First-principles data

At the LDA level, cubic Ge2HfTiO6 (Fm-3m, No. 225) shows an atomic volume of 12 Å^3/atom. According to optB88-vdW, CuPt-ordered GaP0.5As0.5 has an atomic volume of 22 Å^3/atom. According to PET-MAD-S 1.6 (machine-learned potential), orthorhombic Li4ZrS3O (Cmc21, No. 36) (+0.8% [100] uniaxial strain) has an atomic volume of 18 Å^3/atom. According to PBEsol, orthorhombic ordered Zr0.5Hf0.5Si (Pmmn, No. 59) has an atomic volume of 17 Å^3/atom. According to PET-OMat-S (machine-learned potential), orthorhombic TiGeSi (Fdd2, No. 43) (biaxially strained by +0.8% in the (001) plane) has an atomic volume of 15 Å^3/atom. According to PBE, BaSrTi2O6 (Cm) has an atomic volume of 13 Å^3/atom. Experiment gives GaP (F-43m) a volume of 20.24 Å³/atom (diffraction). According to PBE, cubic GaP has an atomic volume of 21 Å^3/atom. At the PET-OMat-S (machine-learned potential) level, cubic Pd3Al (Pm-3m, No. 221) shows an atomic volume of 15 Å^3/atom. According to PBE+D3(BJ), Re3VS5Se3 (P3m1) has an atomic volume of 17 Å^3/atom. At the SevenNet-l3i5 (machine-learned potential) level, WGeSi (Amm2) (+2% uniaxial strain along [010]) shows an atomic volume of 15 Å^3/atom. According to PET-OMat-S (machine-learned potential), Sr2TiRuO6 (P4/mmm) has an atomic volume of 12 Å^3/atom. When CuCl (F-43m) is measured, the volume is 19.90 Å³/atom (diffraction). At the LDA level, zinc-blende CuCl (F-43m, No. 216) shows an atomic volume of 18 Å^3/atom. In experiments on Nb (Im-3m), the volume is 17.98 Å³/atom (diffraction). According to PBE, cubic Nb (Fm-3m, No. 225) has an atomic volume of 19 Å^3/atom. At the PET-OMAD-S (machine-learned potential) level, monoclinic HfSe2 (P21/c, No. 14) (biaxially strained by -2% in the (100) plane) shows an atomic volume of 22 Å^3/atom. At the r2SCAN level, MgZn (Pm-3m) shows an atomic volume of 17 Å^3/atom. According to PBE+D4, hexagonal GaBNP (P-6m2, No. 187) (biaxially strained by -1.2% in the (0001) plane) has an atomic volume of 14 Å^3/atom. At the PBE level, rhombohedral ordered Sc0.75Al0.25N (R-3m, No. 166) shows an atomic volume of 11 Å^3/atom. As measured, unstrained Sr2RuO4 (I4/mmm) has a volume of 13.55 Å³/atom (100 K, diffraction). At the PBE level, layered perovskite Sr2RuO4 (I4/mmm) (+1% uniaxial strain along [100]) shows an atomic volume of 14 Å^3/atom. Experiment gives FeGe (P213) a volume of 12.89 Å³/atom (diffraction). According to PBEsol, hexagonal FeGe (P6/mmm) has an atomic volume of 14 Å^3/atom. At the PBEsol level, monoclinic HfNbTi2O8 (C2/m, No. 12) shows an atomic volume of 11 Å^3/atom. At the PBEsol+D3(BJ) level, trigonal InGa2P3 (P3m1, No. 156) (biaxially strained by +1% in the (0001) plane) shows an atomic volume of 22 Å^3/atom. According to r2SCAN, Cs2RbAsBr6 (Fm-3m) (+1.5% biaxial strain in the (001) plane) has an atomic volume of 41 Å^3/atom. At the GFN1-xTB (tight binding) level, trigonal ordered Sn0.5Si0.125Ge0.375 (P3m1, No. 156) shows an atomic volume of 28 Å^3/atom. At the MACE-MPA-0 (machine-learned potential) level, trigonal Fe2ZnHgSb4 (P-3m1, No. 164) shows an atomic volume of 21 Å^3/atom.